Computed values

| Formula | Symmetry | Case | Method | Remark | Result | expt. |
|---|---|---|---|---|---|---|
| monoclinic In3GaTeS3 | Pm | - | HSE | - | calculated energy band gap 1.80 eV | - |
| tetragonal NaAg3HfS4 | P-42m | - | TPSSh | doubtful: it includes the strain energy of another functional's geometry | total-energy difference E − E(ordered P-43m) 143.3 meV atom⁻¹ | - |
| rhombohedral Hf5C4O | R-3m | - | MACE-MPA-0 (machine-learned potential) | - | E_form -1.39 eV atom⁻¹ | - |
| tetragonal CdZrN2 | I41/amd | +1.5% uniaxial strain along [001] | GGA-PBEsol | - | calculated Eg^dir 1.538 eV | - |
| monoclinic V2OH2F2 | C2/c | - | LDA | - | largest local spin magnetic moment μ_spin 1.834 μ_B | - |
| tetragonal GeTe2 | P41212 | - | PBEsol0 | - | calculated energy band gap 1.71 eV | GeTe2 (phase not stated): optical gap = 0.82 eV (film, annealed at 100 °C, partly crystallised, Tauc plot) |
| hexagonal Cr4AuGeC2 | P-6m2 | - | GGA-PBEsol | without LO-TO splitting | highest-frequency Γ mode without LO–TO splitting 707 cm-1 | - |
| monoclinic HfSn2TiS8 | C2/m | - | HSE | - | mean atomic volume 22.6 A^3/atom | - |
| ZrSiTe | - | 2D sheet, +3% uniaxial strain along a shortest lattice vector | LDA | without LO-TO splitting | highest-frequency Γ mode without LO–TO splitting 337 cm-1 | - |
| orthorhombic Lu2Al3P3S3 | Pmm2 | - | GGA-PBEsol | - | E_form -0.99 eV atom⁻¹ | - |
| tetragonal PtInGa | P4/nmm | - | PET-OMat-S (machine-learned potential) | - | softest optical mode frequency at q = 0 (negative if unstable) 70.84 cm-1 | - |
| InGa3Al3P7 | R3m | - | HSE | - | calculated energy band gap 1.88 eV | - |
| rhombohedral CaInCl3 | R3m | - | GGA-PBEsol | - | softest optical mode frequency at q = 0 (negative if unstable) 37.93 cm-1; orientationally averaged electronic relative permittivity εr,∞ 3.328; mean long-wavelength refractive index 1.824; optical birefringence (extraordinary minus ordinary) 0.017 | - |
| D019 WCo3 | P63/mmc | -1.2% biaxial strain in the (0001) plane | HSE | doubtful | mean atomic volume 11.3 A^3/atom | unstrained WCo3 (P63/mmc): volume = 11.69 Å³/atom (diffraction) |
| trigonal Be3Hg3SeTe5 | P3m1 | - | GGA-PBEsol | - | softest optical mode frequency at q = 0 (negative if unstable) 14.70 cm-1 | - |
| rhombohedral Al5P4Sb | R3m | - | rMS-RPBEl | - | calculated Eg^dir 1.145 eV | - |
| La4Ti3O12 | R-3 | -2% biaxial strain in the (11-20) plane | PET-MAD-S 1.6+D3(BJ) (machine-learned potential) | - | mean atomic volume 11.8 A^3/atom | unstrained La4Ti3O12 (R-3): volume = 12.33 Å³/atom (diffraction) |
| monoclinic Au2ZnSiS4 | Pc | - | SCAN | - | directionally averaged hole effective mass (harmonic mean) 0.830 m_0 | - |
| trigonal Pd9HfPb2 | P-3m1 | - | mBEEF | doubtful: it includes the strain energy of another functional's geometry | E_form -0.52 eV atom⁻¹ | - |
| ZrTi3Pd4In2Sb2 | C2 | - | PET-OMat-S (machine-learned potential) | - | mean atomic volume 20.4 A^3/atom | - |
| tetragonal BaCdBiBr | P4/nmm | - | GGA-PBEsol | - | mean atomic volume 31.3 A^3/atom | - |
| trigonal Ru3MoN2 | P3m1 | - | GGA-PBEsol | - | DOS near EF (about ±0.2 eV) 0.764 states/eV per atom | - |
| hexagonal U2Co3Si | P63/mmc | +3.6% biaxial strain in the (0001) plane, other dimensions held | LDA | - | DOS near EF (about ±0.4 eV) 1.783 states/eV per atom; spin polarisation in the vicinity of the Fermi level 7.13 %; largest local spin magnetic moment μ_spin 0.297 μ_B | - |
| tetragonal TaNb2Mn3 | I4/mmm | - | r²SCAN | - | mean atomic volume 14.2 A^3/atom | - |